Calculated properties

1. Rb2HfI6 (P4/mnc): r²SCAN+rVV10, averaged at 300 K average effective mass of holes 1.33 m_0
2. HgWO4 (P2/c): r²SCAN, averaged at 300 K average effective mass of holes 1.14 m_0
3. CuHfTaS5 (Cmc2_1): r²SCAN+rVV10, averaged at 300 K average effective mass of holes 0.45 m_0
4. Sb4(AsO4)3(PO4) (P21/m): r²SCAN, averaged at 300 K average effective mass of holes 1.25 m_0
5. ZnGeAs2 (Pna2_1): r²SCAN+rVV10, averaged at 300 K average effective mass of holes 0.40 m_0 [observed: ZnGeAs2 (chalcopyrite, I-42d): hole mass 0.4 m_e]
6. LuBr3 (R-3): a calculation of effective masses (r²SCAN on HSE06+D3's structure, without spin-orbit coupling) average effective mass of holes 1.22 m_0, m*_DOS,e 5.72 m_0, smallest principal value of the conduction-band effective mass tensor 0.98 m_0, largest principal value of the conduction-band effective mass tensor 16.56 m_0, splitting between the lowest and next conduction bands at the conduction band minimum 0.44 eV, DOS effective mass m_d* for holes 1.78 m_0
7. defect chalcopyrite CdGa2S4 (I-4): r²SCAN, averaged at 300 K average effective mass of holes 1.32 m_0 [observed: hole mass 0.59 m_e (single crystal, 10 K, analysis of measured exciton spectra)]
8. TlAgSe (Pnma): a calculation of effective masses (r²SCAN on HSE06+D3's structure, without spin-orbit coupling) average effective mass of holes 0.53 m_0, m*_DOS,e 0.45 m_0, smallest principal value of the conduction-band effective mass tensor 0.16 m_0, largest principal value of the conduction-band effective mass tensor 0.43 m_0, splitting between the lowest and next conduction bands at the conduction band minimum 1.05 eV, DOS effective mass m_d* for holes 0.93 m_0
9. AlTe6I3 (R-3c): r²SCAN+D4, averaged at 300 K average effective mass of holes 0.86 m_0
10. Ba2MgTeO6 (Fm-3m): r²SCAN, averaged at 300 K average effective mass of holes 2.12 m_0
11. NaBeSb (P6_3/mmc): r²SCAN, averaged at 300 K average effective mass of holes 0.42 m_0
12. anatase (TiO2): a calculation of effective masses (r²SCAN on HSE06's structure, without spin-orbit coupling) average effective mass of holes 1.71 m_0, m*_DOS,e 0.94 m_0, smallest principal value of the conduction-band effective mass tensor 0.46 m_0, largest principal value of the conduction-band effective mass tensor 4.25 m_0, splitting between the lowest and next conduction bands at the conduction band minimum 0.72 eV, DOS effective mass m_d* for holes 4.25 m_0 [observed: hole mass 0.8 m_e (anatase, 298 K), electron mass 1 m_e (anatase, smallest effective mass, slightly oxygen-deficient)]
13. Li2GeTeO6 (R3): a calculation of effective masses (r²SCAN on HSE06's structure, without spin-orbit coupling) average effective mass of holes 6.32 m_0, m*_DOS,e 0.55 m_0, smallest principal value of the conduction-band effective mass tensor 0.49 m_0, largest principal value of the conduction-band effective mass tensor 0.75 m_0, splitting between the lowest and next conduction bands at the conduction band minimum 3.21 eV, DOS effective mass m_d* for holes 19.40 m_0
14. thortveitite-type In2Ge2O7 (C2/m): r²SCAN, averaged at 300 K average effective mass of holes 3.24 m_0
15. InGaO3 (R3c): r²SCAN, averaged at 300 K average effective mass of holes 2.42 m_0
16. Al3BC (P6_3/mmc): r²SCAN+rVV10, averaged at 300 K average effective mass of holes 0.57 m_0